First-principles data

La2ScFeO6 in P4/mmm, at 9 GPa by PBE -> a 3.917 Å, unit-cell parameter c 7.743 Å, crystal density 6.634 g cm⁻³, average nearest-neighbor distance ⟨d_NN⟩ 2.077 Å, minimum first-shell distance around Fe 1.853 Å, maximum first-shell bond length around iron 1.959 Å
iron monoselenide in P63mc by rev-vdW-DF2 -> mean atomic volume 16 Å3/atom [experimental value: FeSe (P4/nmm): volume 19.66 Å³/atom (295 K, diffraction)]
InScYN3 in Imm2, +3.6% shear strain between [001] and [100] by PBEsol -> effective mass of electrons 0.38 m₀
Ag2TaSbO6 in R-3 by PBE -> crystal density 8.271 g cm⁻³, average nearest-neighbor distance ⟨d_NN⟩ 2.089 Å, a 5.557 Å, unit-cell parameter c 13.84 Å, ⟨d⟩ from the Ag site to its 3 NNs 2.408 Å
24R-ZnS in R3m, +2% uniaxial strain along [0001] by CHGNet 0.3.0+D3(BJ) (machine-learned potential) -> E_strain 2.179 meV atom⁻¹, axial stress under uniaxial loading (tensile positive) 1.636 GPa
caesium chloride in Pm-3m, -1.5% biaxial strain in the (110) plane by AM05 -> lowest Γ-point phonon frequency excluding acoustic modes (imaginary reported as negative) 84.04 cm-1
elemental iron in Fm-3m by AM05 -> mean atomic volume 10 Å3/atom [experimental value: volume 11.58 Å³/atom (diffraction)]
AlScLa2O6 in P4/mmm, at 5 GPa by PBE -> mean atomic volume 12 Å3/atom
ordered Ge0.125Si0.875 in Amm2, +0.5% biaxial strain in the (100) plane by PBEsol -> hole conductivity effective mass (directional harmonic mean) 0.194 m₀
ScBi2FeO6 in R3 by LAK (remark: doubtful) -> effective mass of electrons 4.00 m₀
AlGa2As3 in P3m1 by PBEsol -> G_H 42.08 GPa, Hill-averaged Young's modulus 105.3 GPa, c11 134.8 GPa, c12 43.29 GPa, c13 34.32 GPa
LuYLa4O9 in Cm, +1% biaxial strain in the (100) plane by PBEsol -> effective mass of electrons 1.42 m₀
Li2FeAs2O7 in P-1 by PBE+U -> mean atomic volume 13 Å3/atom
ZnIrLi2 in F-43m by PBEsol -> calculated energy band gap 0.0 eV
ZrSi2N4 in R3m by PBEsol -> a 5.725 Å, unit-cell parameter c 15.34 Å, crystal density 4.655 g cm⁻³, average nearest-neighbor distance ⟨d_NN⟩ 1.858 Å
Sr2BiH in P4/mmm by PBE (remark: doubtful: differences from other cells or methods may come from unequal k-meshes, smearings or other settings) -> c44 16.19 GPa, ν_H 0.206, polycrystalline longitudinal sound velocity 3.377 km/s, aggregate shear-wave velocity V_S 2.056 km/s, elastic Debye temperature θ_D 213.2 K
wurtzite zinc monoxide, +1.5% biaxial strain in the (11-20) plane by PBE -> calculated energy band gap 0.6 eV [experimental value: unstrained ZnO (P63mc): band gap 3.4 eV (298 K)]
Pt2SnS6 in P-3m1 by PET-OMat-S+D3(BJ) (machine-learned potential) -> formation energy from the elements -0.5 eV per atom
Li8GeO6 in R-3 by PBEsol -> c33 191.3 GPa, c44 84.18 GPa, ν_H 0.238, polycrystalline longitudinal sound velocity 7.986 km/s, aggregate shear-wave velocity V_S 4.684 km/s, elastic Debye temperature θ_D 771.9 K
HfTiIr2Si4 in Pm, -1% uniaxial strain along [010] by PBEsol -> mean atomic volume 14 Å3/atom
HfSi5C4Ge2 in Pmm2 by PBE -> crystal density 4.868 g cm⁻³, average nearest-neighbor distance ⟨d_NN⟩ 2.060 Å, a 3.389 Å, b lattice parameter 3.401 Å, unit-cell parameter c 15.16 Å, ⟨d⟩ from the Hf site to its 4 NNs 2.172 Å
V6FeNi in Pm-3 by SevenNet-l3i5 (machine-learned potential) -> mean atomic volume 13 Å3/atom
α-zirconium by PBEsol -> (ρλ)_c 9.360 10⁻¹⁶ Ω m²
zinc-blende AlAs in F-43m, -1% biaxial strain in the (111) plane by PET-MAD-S 1.6 (machine-learned potential) -> E_strain 2.166 meV atom⁻¹, average in-plane stress (tensile positive) -1.568 GPa
In3AlO6 in R3, +1.8% shear strain between [1-100] and [0001] by PBE -> effective mass of electrons 0.19 m₀
B4 magnesium selenide, +5.4% shear strain between [0001] and [11-20] by PBEsol -> lowest Γ-point phonon frequency excluding acoustic modes (imaginary reported as negative) 53.92 cm-1, average ε_∞ 4.741, mean long-wavelength refractive index 2.177 [experimental value: unstrained MgSe (phase not stated): refractive index 2.42 (at 589 nm); unstrained MgSe (rock salt, Fm-3m): electronic permittivity 5.9]
W2ZnCdO8 in P2, +1.6% biaxial strain in the (100) plane, other dimensions held by PBE0 -> calculated energy band gap 5.0 eV
Mn3Co2PtGe6 in Cmmm by AM05 -> net magnetization 0.4 μ_B/atom
VSSe in P-6m2 by r2SCAN+rVV10 -> average DOS within approximately ±0.2 eV of the Fermi level 0.236 states/eV per atom, spin polarization P close to the Fermi level -28.09 %, largest atomic spin magnetic moment 1.030 μ_B
Co2W in I4/mmm by PBEsol -> formation energy from the elements 0.1 eV per atom
ordered Sn0.25Ge0.75Se in Cm by PBE0 (remark: doubtful: the step to a band edge, which was taken from another method's bands, may not hold here) -> calculated energy band gap 0.7 eV
CrTiSr2O6 in P4/mmm by PBEsol (remark: doubtful) -> largest atomic spin magnetic moment 1.790 μ_B